Calculated properties

* RbK₃Br₄ (Pm3̄m, no. 221): HSE06 hybrid DFT calculated bandgap 5.6 eV
* KZn(CO₃)F (P6̄c2, no. 188): r2SCAN meta-GGA calculated bandgap 4.9 eV
* MgZr₃Fe₈ (R3m, no. 160): r2SCAN meta-GGA calculated bandgap 0.0 eV
* RbLiSn₂O₃ (R3̄c, no. 167): evGW0 calculated bandgap 3.2 eV
* MoO₂F₂ (Cc, no. 9): r2SCAN meta-GGA calculated bandgap 3.7 eV
* TeO2 (Fdd2): DD-r2SCANH with spin-orbit coupling calculated bandgap 5.1 eV; vs expt.: TeO2 (α, P41212): optical gap 3.75 eV
* half-Heusler NbCoSn: r2SCAN meta-GGA calculated bandgap 1.2 eV
* Si2N2IBr (Pc): HSE06 hybrid DFT calculated bandgap 4.5 eV
* Li₃Ga (P6₃/mmc, no. 194): r2SCAN meta-GGA calculated bandgap 0.0 eV
* NaVWO₆ (Cc, no. 9): HSE06 hybrid DFT calculated bandgap 3.8 eV
* SnBrF (Pnma): HSE06 hybrid DFT calculated bandgap 3.5 eV
* CaLa₅In₂ (I4/mmm, no. 139): DFT (PBEsol) calculated bandgap 0.0 eV
* CsK2As7P4 (P-1): HSE06 with spin-orbit coupling calculated bandgap 2.0 eV
* NaAlTe₂ (I4̄m2, no. 119): r2SCAN+rVV10 calculated bandgap 1.4 eV
* CsAg₃Te₂ (C2/m, no. 12): HSE06 hybrid DFT calculated bandgap 1.1 eV
* Cs₂Te (Pnma, no. 62): HSE06 hybrid DFT calculated bandgap 2.6 eV; vs expt.: band gap 3.3 eV
* RbNaMo₃O₁₀ (Pnma, no. 62): HSE06 hybrid DFT calculated bandgap 4.3 eV
* Tl₂ZnS₄ (P2₁/m, no. 11): r2SCAN+rVV10 calculated bandgap 0.7 eV
* MgZnO2 (Pna21): HSE06 hybrid DFT calculated bandgap 3.9 eV; vs expt.: Mg0.5Zn0.5O (alloy): band gap 4.5 eV (film, metastable solid solution)
* Sr₃As₈P₆ (P2₁/c, no. 14): HSE06 hybrid DFT calculated bandgap 1.9 eV
* CsPdTe2 (C2/m): HSE06 hybrid DFT calculated bandgap 1.2 eV
* KMgSb (P4/nmm, no. 129): HSE06 hybrid DFT calculated bandgap 1.9 eV
* rhombohedral BiAlO₃: HSE06 hybrid DFT calculated bandgap 4.1 eV
* B2 SnTe: r2SCAN meta-GGA calculated bandgap 0.0 eV; vs expt.: SnTe (rock-salt, Fm-3m): band gap 0.3 eV (0 K, direct)
* K₂Ca(SO₄)₂ (R3̄m, no. 166): r2SCAN meta-GGA calculated bandgap 6.8 eV
* ZnSe₆ (C2, no. 5): r2SCAN+rVV10 calculated bandgap 1.3 eV
* wolframite-type ScTaO₄ (P2/c, no. 13): DFT (PBEsol) calculated bandgap 4.1 eV
* demicheleite-(Cl) (BiSCl) (Pnma): DD-RSH-CAM with spin-orbit coupling calculated bandgap 2.2 eV; vs expt.: band gap 1.89 eV (experimental value quoted from Springer Materials)
* rock-salt CaSe: HSE06 hybrid DFT calculated bandgap 3.0 eV; vs expt.: band gap 3.85 eV (NaCl structure, 2 K, indirect, X-Gamma)
* Li3AuS2 (Ibam): HSE06 hybrid DFT calculated bandgap 2.7 eV
* ZnIn₂Te₄ (I4̄, no. 82): HSE06 hybrid DFT calculated bandgap 1.7 eV; vs expt.: band gap 1.4 eV (roughly, a direct gap, at an unstated temperature, by optical absorption)
* TlCuTe (Pnma, no. 62): r2SCAN+rVV10 calculated bandgap 0.3 eV